Within PBEsol+U, cubic LaFeO3 (space group Pm-3m) is found to have an atomic volume of 12.0 A^3/atom. As measured, LaFeO3 (Pnma) has a volume of 12.11 Å³/atom (diffraction).

HfZrO4 (space group Cmmm) was studied in MS2, where its atomic volume equals 12.6 A^3/atom.

Within PBEsol, Cs2CeCl6 (space group Fm-3m) is found to have an atomic volume of 32.7 A^3/atom. Experiment gives Cs2CeCl6 (P-3m1) a volume of 32.48 Å³/atom (diffraction).

CaGe3Te4 (space group Pm) was studied in PBEsol, where its atomic volume equals 27.1 A^3/atom.

Within r2SCAN, Cd2AuZn3 intermetallic (space group R-3m) (-1% isotropic strain within the (0001) plane) is found to have an atomic volume of 16.9 A^3/atom.

Within PBEsol, NbCo2Cu3Al2 intermetallic (space group P3m1) is found to have an atomic volume of 13.0 A^3/atom.

Ir3Co intermetallic (space group I4/mmm) was studied in LDA (remark: doubtful), where its atomic volume equals 12.9 A^3/atom.

Within PBEsol, Pb2Zn2SeTe3 (space group P-4m2) (at 6 GPa) is found to have an atomic volume of 28.9 A^3/atom.